First-principles data

orthorhombic CoNi$_{3}$Si$_{2}$ (space group Pmc2$_{1}$), As$_{\mathrm{Si}}$ defect (next to 4 Co and 6 Ni), 1 out of 8 / r²SCAN / lattice constant a: 3.649 Å / lattice constant b: 7.001 Å / lattice constant c: 5.056 Å / mean distance from the doped site to its 10 nearest neighbours: 2.429 Å / change in volume per atom: 1.675 %
NiBrI (space group R3m), Cl substituting for Br, 1 in 8 / PBE+D3(BJ) / lattice constant a: 3.774 Å / mean distance from the doped site to its 3 nearest neighbours: 2.482 Å / change in volume per atom: -0.694 %
orthorhombic hafnium orthosilicate (space group Cmmm) / PBE / lattice constant a: 6.371 Å / lattice constant b: 6.563 Å / lattice constant c: 2.971 Å / density: 7.232 g/cm³ / mean distance to the nearest neighbour: 1.862 Å / shortest distance between two atoms: 1.781 Å; vs measured: HfSiO4 (hafnon (zircon type), I41/amd): density = 6.97 g/cm³
tetragonal K$_{3}$TaO$_{8}$ (space group I$\bar{4}$2m), Ti$_{\mathrm{Ta}}$ defect, 1 out of 4 / r²SCAN / lattice constant a: 6.807 Å / lattice constant c: 7.742 Å / mean distance from the doped site to its 8 nearest neighbours: 1.994 Å / change in volume per atom: -0.472 %
trigonal SnSi$_{3}$ (space group P3m1) / r²SCAN / lattice constant a: 4.028 Å / lattice constant c: 6.691 Å / density: 3.586 g/cm³ / mean distance to the nearest neighbour: 2.423 Å / shortest distance between two atoms other than H: 2.364 Å
trigonal InGa$_{3}$Al$_{2}$As$_{6}$ (space group P3m1), Ge$_{\mathrm{Ga}}$ defect (site 1 of 3), 1 out of 12 / PBE / lattice constant a: 4.136 Å / lattice constant c: 20.16 Å / mean distance from the doped site to its 4 nearest neighbours: 2.547 Å / change in volume per atom: 0.767 %
Pb3 S1 Se1 Te1 (space group P3m1, trigonal), point defect Bi_Te, site fraction 1/4 / PBE / lattice constant a: 4.409 Å / lattice constant c: 10.90 Å / mean distance from the doped site to its 6 nearest neighbours: 3.216 Å / change in volume per atom: -0.403 %
trigonal Rb$_{2}$ZnNiCl$_{6}$ (space group P$\bar{3}$) / r²SCAN / lattice constant a: 7.012 Å / lattice constant c: 5.946 Å
SnGe7Si4 (space group P3m1), P substituting for Si (next to 1 Si and 3 Sn), 25% P / r²SCAN / lattice constant a: 3.994 Å / lattice constant c: 19.72 Å / mean distance from the doped site to its 4 nearest neighbours: 2.489 Å / change in volume per atom: -0.164 %
trigonal HfTi$_{2}$N$_{3}$ (space group P$\bar{3}$m1) / PBEsol / lattice constant a: 3.059 Å / lattice constant c: 7.420 Å / density: 8.733 g/cm³ / mean distance to the nearest neighbour: 2.143 Å / shortest distance between two atoms: 2.118 Å
monoclinic Ag$_{3}$Cu$_{5}$O$_{4}$ (space group P2/m) / PBE / lattice constant a: 4.384 Å
tetragonal InAlN$_{2}$ (space group I$\bar{4}$2d), Ga$_{\mathrm{Al}}$ defect, 1 out of 10 / PBEsol / lattice constant a: 4.706 Å / lattice constant c: 9.221 Å / mean distance from the doped site to its 4 nearest neighbours: 1.951 Å / change in volume per atom: 0.442 %
rock-salt MgS (space group Fm-3m) / PBE / lattice constant a: 5.224 Å / density: 2.627 g/cm³ / mean distance to the nearest neighbour: 2.612 Å / mean distance from S to its 6 nearest neighbours: 2.612 Å; vs measured: a = 5.19 Å (cF8), density = 2.68 g/cm³ (cubic, 298 K)
rhombohedral tantalum(IV) sulfide (space group R$\bar{3}$m), As$_{\mathrm{S}}$ defect (site 1 of 2), 1 out of 16 / PBE+D3(BJ) / lattice constant a: 3.334 Å / lattice constant c: 35.34 Å / mean distance from the doped site to its 3 nearest neighbours: 2.600 Å / change in volume per atom: 0.287 %
cubic LaY$_{3}$Se$_{4}$ (space group Pm$\bar{3}$m) / LDA / lattice constant a: 5.744 Å / density: 6.323 g/cm³ / mean distance to the nearest neighbour: 2.872 Å / mean distance from Y to its 6 nearest neighbours: 2.872 Å
cubic platinum (space group Fm$\bar{3}$m) / PBEsol / lattice constant a: 3.917 Å / density: 21.56 g/cm³ / mean distance to the nearest neighbour: 2.770 Å / shortest distance between two atoms: 2.770 Å; vs measured: a = 3.92 Å (cubic), density = 21.45 g/cm³ (pure)
hexagonal H$_{4}$AsF (space group P6$_{3}$mc) / PBE / lattice constant a: 6.196 Å / lattice constant c: 9.927 Å
trigonal CdHgTe$_{2}$ (space group P3m1), In$_{\mathrm{Hg}}$ defect, 1 out of 9 / LDA / lattice constant a: 4.581 Å / lattice constant c: 7.412 Å / mean distance from the doped site to its 4 nearest neighbours: 2.824 Å / change in volume per atom: 0.745 %
monoclinic molybdenum ditelluride (space group P2$_{1}$/m) / PBE+D3(BJ) / lattice constant a: 6.330 Å / lattice constant b: 3.462 Å / lattice constant c: 13.20 Å / density: 8.085 g/cm³ / mean distance to the nearest neighbour: 2.722 Å / β of the conventional cell: 94.13 °; vs measured: a = 6.339, b = 3.466, c = 13.844 Å (1T' monoclinic, X-ray diffraction, on the paper's own axes), density = 7.67 g/cm³ (β, monoclinic)
GeCrTe3, Fe substituting for Cr in a sheet, 1 in 6 / PBE / lattice constant a: 6.878 Å / height between the outermost atoms: 3.452 Å / mean distance from the doped site to its 6 nearest neighbours: 2.671 Å / change in area per atom: -0.642 %
titanium(IV) sulfide, P$_{\mathrm{S}}$ defect in a sheet, 1 out of 24 / PBE / lattice constant a: 3.403 Å / height between the outermost atoms: 2.920 Å / mean distance from the doped site to its 3 nearest neighbours: 2.433 Å / change in area per atom: -0.515 %
monoclinic PtNiAl$_{2}$ (space group P2$_{1}$) / PBEsol / lattice constant a: 4.727 Å / lattice constant b: 4.761 Å / lattice constant c: 4.731 Å / density: 9.599 g/cm³ / mean distance to the nearest neighbour: 2.457 Å / β of the conventional cell: 90.44 °
B20 PtAl (space group P213) / PBE / lattice constant a: 4.915 Å; vs measured: a = 4.85 Å (cubic)
CoPt2Ni (space group Cmmm), Fe substituting for Co, 12.5% Fe / PBEsol / lattice constant a: 5.341 Å / lattice constant b: 14.50 Å / lattice constant c: 2.672 Å / mean distance from the doped site to its 12 nearest neighbours: 2.642 Å / change in volume per atom: 0.213 %
orthorhombic HfPdSi (space group Pnma), Sb$_{\mathrm{Si}}$ defect, 1 out of 8 / PBE / lattice constant a: 6.636 Å / lattice constant b: 3.945 Å / lattice constant c: 7.655 Å / mean distance from the doped site to its 9 nearest neighbours: 2.797 Å / change in volume per atom: 2.742 %
GeSiN2O (space group Cm) / PBE / lattice constant a: 5.674 Å / lattice constant b: 9.168 Å / lattice constant c: 5.034 Å
hexagonal NbWS$_{2}$Se$_{2}$ (space group P$\bar{6}$m2), Ta$_{\mathrm{Nb}}$ defect, 1 out of 4 / PBE+D3(BJ) / lattice constant a: 3.275 Å / lattice constant c: 12.39 Å / mean distance from the doped site to its 6 nearest neighbours: 2.564 Å / change in volume per atom: 0.161 %
trigonal Hf$_{2}$TiSe$_{6}$ (space group P$\bar{3}$m1), Nb$_{\mathrm{Ti}}$ defect, 1 out of 4 / PBE+D3(BJ) / lattice constant a: 3.641 Å / lattice constant c: 18.07 Å / mean distance from the doped site to its 6 nearest neighbours: 2.614 Å / change in volume per atom: 0.189 %
rhombohedral Hf$_{8}$C$_{5}$ (space group R$\bar{3}$m) / PBE / lattice constant a: 6.571 Å / lattice constant c: 16.02 Å
trigonal W$_{4}$S$_{3}$Se$_{3}$Te$_{2}$ (space group P3m1), Bi$_{\mathrm{Te}}$ defect (site 1 of 2), 1 out of 6 / r2SCAN+D3(BJ) / lattice constant a: 3.291 Å / lattice constant c: 26.41 Å / mean distance from the doped site to its 3 nearest neighbours: 2.894 Å / change in volume per atom: 0.042 %
Co2Al5 (space group C2/m), Fe substituting for Co, 12.5% Fe / PBE / lattice constant a: 8.484 Å / lattice constant b: 3.611 Å / lattice constant c: 6.147 Å / mean distance from the doped site to its 12 nearest neighbours: 2.661 Å / change in volume per atom: -0.001 %
trigonal CoPtCu (space group P3m1), Ru$_{\mathrm{Co}}$ defect, 25% Ru-doped / PBEsol / lattice constant a: 2.645 Å / lattice constant c: 6.355 Å / mean distance from the doped site to its 12 nearest neighbours: 2.622 Å / change in volume per atom: 1.913 %